DFT results

| compound | space group | experiment | functional | cell volume per atom [A^3/atom] |
|---|---|---|---|---|
| cubic ZrO2 | Fm-3m | volume = 11.34 Å³/atom (diffraction) | PBEsol | 10.8 |